Calculations on the Ti-Al compound Ti3Al (space group Pmmn) with r²SCAN yield a λ of 0.457 and a mean free path of electrons at 300 K of 2.640 nm.
With GGA-PBEsol, we obtain for ZrMoRu (space group I4mm) a ΘD (elastic) of 334.6 K.
With r²SCAN, we obtain for ZrSn3S6Se2 (space group R-3m) (on the lattice of TiSn3S6Se2) a mean nearest-neighbor separation of 2.594 Å and an average distance from the Zr site to its 6 nearest neighbors of 2.572 Å.
Calculations on the V-Mn-Pd compound V3Mn2Pd (space group P4/mmm) with PET-OMat-S (machine-learned potential) yield a V/N of 13 A^3/atom.
Calculations on the indium aluminum oxide InAlO3 (space group P6_3/mmc) with PET-OMAD-S (machine-learned potential) yield a C44 of 111.7 GPa, a VRH Poisson's ratio of 0.296, a polycrystalline longitudinal elastic wave velocity vl of 7.367 km s⁻¹, a transverse elastic wave velocity in the polycrystal of 3.965 km s⁻¹ and a ΘD (elastic) of 593.7 K.
Calculations on the V-Fe-Pd compound V2FePd5 (space group I4/mmm) with r²SCAN yield a magnetic moment of 1.0 μ_B/atom.
With r2SCAN+D3(BJ), we obtain for the hafnium titanium tin selenide Hf2TiSnSe8 (space group C2/m) a mass per unit volume of 6.456 g/cm³, a mean nearest-neighbor separation of 2.632 Å, a unit-cell parameter a of 25.35 Å, a b lattice parameter of 3.719 Å, a unit cell dimension c of 6.511 Å and an angle β between the conventional lattice vectors a and c of 104.5 deg.
With r2SCAN+D3(BJ)-ATM, we obtain for the francium thallium niobium sulfide FrTl2NbS4 (space group I-42m) (+0.8% uniaxial strain along [110]) an orientationally averaged electronic relative permittivity εr,∞ of 5.035 and a zero-frequency electronic refractive index (directional average) of 2.244.
With DFT-LDA, we obtain for ScSeF (space group P6_3/mmc) an average electron effective mass of 0.28 m_e.
With r²SCAN, we obtain for the cadmium magnesium sulfide Cd3Mg2S5 (space group R3m) (remark: doubtful) an isotropic average of the lattice thermal conductivity tensor at 300 K of 8.954 W m-1 K-1, a phonon thermal conductivity perpendicular to the c-axis at 300 K of 10.96 W m-1 K-1, a κL,c(300 K) of 4.945 W m-1 K-1 and an average κL at 300 K (isotopically pure) of 9.285 W m-1 K-1.
With r2SCAN+D3(BJ), we obtain for HfPt2Se5Te (space group P3m1) a lowest zone-center optical phonon frequency (negative if imaginary) of 19.94 cm^-1.
Calculations on Ti3Ir2Pt (space group P4/mmm) (-1.2% biaxial strain in the (001) plane) with PET-OMAD-S (machine-learned potential) yield a V/N of 15 A^3/atom.
Calculations on the aluminum tantalum oxide AlTaO4 (space group P2/c) with GGA-PBEsol yield an E_f of -3.0 eV atom⁻¹.
Calculations on L12-ordered CrPt3 (-0.75% biaxial strain in the (001) plane) with PBEsol+DMFT yield a maximum PM-phase persistent d-shell moment of 3.478 μ_B and a maximum short-time (τ = 0) d-shell moment of 3.732 μ_B.
Calculations on the gallium aluminum arsenide GaAl2As3 (space group C222_1) with mTASK yield a harmonic average of the effective mass of holes over crystal directions of 0.259 m_e.
Calculations on HfNiSi4 (space group R-3m) with r²SCAN yield a ρ(300 K) of 34 micro-ohm cm.
Calculations on Sr2CuZn (space group R3m) (+3.6% uniaxial strain along [11-20], other dimensions held) with HSEsol yield an electronic density of states near the Fermi level (within about 0.2 eV) of 0.591 states/eV per atom and a Fermi velocity averaged over the Fermi surface of 5.808 10⁵ m/s.
Calculations on pyrophyllite dehydroxylate (Al2Si4O11) with HSE06+D3(BJ) yield a V/N of 13 A^3/atom. Experiment gives Al2Si4O11 (P-1) a volume of 13.06 Å³/atom (diffraction).
Calculations on Pb2MgS2Se (space group P-3m1) with HSE yield a V/N of 24 A^3/atom.
With WC, we obtain for Ti2GeO (space group R3m) a V/N of 13 A^3/atom.
Calculations on the Sc-Ti-V-Pt compound Sc4TiVPt6 (space group C2/m) with PET-OMat-S (machine-learned potential) yield a lowest zone-center optical phonon frequency (negative if imaginary) of -41.81 cm^-1.
With r2SCAN+SOC, we obtain for TiTaGaC (space group P-3m1) (-3% biaxial strain in the (0001) plane) an electronic density of states near the Fermi level (within about 0.2 eV) of 0.246 states/eV per atom, an E_strained − E_unstrained of 30.29 meV/atom and a mean in-plane stress (negative in compression) of -12.53 GPa.
Calculations on Ba2AsPS6 (space group R3) with mBEEF yield an average electron effective mass of 0.39 m_e.
With AM05, we obtain for Ga5As2Sb3 (space group R3m) (remark: doubtful: it includes the strain energy of another functional's geometry) an E_f of -0.2 eV atom⁻¹.
With GGA-PBEsol, we obtain for the Li-Lu-Ni-Sn compound LiLuNiSn (space group F-43m) (+2% biaxial strain in the (001) plane) a lowest zone-center optical phonon frequency (negative if imaginary) of 136.6 cm^-1.
Calculations on rock-salt BaO (space group Fm-3m) (-0.5% biaxial strain in the (001) plane) with r²SCAN yield a theoretical Eg^dir of 2.322 eV. In experiments on unstrained BaO (NaCl type, Fm-3m), the smallest direct gap is 3.98 eV (single crystal, 2 K, direct gap at X point).
Calculations on CaPbTi2O6 (space group Pmm2) with GGA-PBEsol yield an arithmetic mean of the Voigt and Reuss shear moduli of 39.32 GPa, a Young's modulus (Voigt–Reuss–Hill average) of 99.74 GPa, a transverse elastic wave velocity in the polycrystal of 2.614 km s⁻¹ and a ΘD (elastic) of 371.4 K.
With PBEsol on HSE06 bands + SOC, we obtain for HfSSe (space group P3m1) (-3% biaxial strain in the (0001) plane) (remark: doubtful: differences from other cells or methods may come from unequal k-meshes, smearings or other settings) a direction-averaged μe at 300 K of 49.51 cm² V⁻¹ s⁻¹, a 300 K electron mobility averaged within the strain plane of 60.40 cm² V⁻¹ s⁻¹, a μn (300 K, normal to strain plane) of 27.73 cm² V⁻¹ s⁻¹, a directionally averaged hole mobility at 300 K of 101.8 cm² V⁻¹ s⁻¹, an average hole mobility in the strained plane at 300 K of 138.3 cm² V⁻¹ s⁻¹ and a hole mobility μh normal to the plane of strain at 300 K of 28.70 cm² V⁻¹ s⁻¹.
Calculations on the V-Mo compound V5Mo2 (space group I4/mmm) (at 2.5 GPa) with HSE03 yield a theoretical VBM–CBM gap of 0.0 eV.
Calculations on CdAl2Te4 (space group P4/nbm) with MACE-MPA-0 (machine-learned potential) yield a lowest zone-center optical phonon frequency (negative if imaginary) of -62.08 cm^-1.
Calculations on the Mg-Zn-Cu compound Mg4ZnCu3 (space group P4/mmm) with r2SCAN+SOC yield an E_f of -0.1 eV atom⁻¹.
With SevenNet-0 (machine-learned potential), we obtain for PbRuTeO6 (space group P312) (+2% biaxial strain in the (0001) plane) an E_strained − E_unstrained of 5.904 meV/atom and a mean in-plane stress (negative in compression) of 3.279 GPa.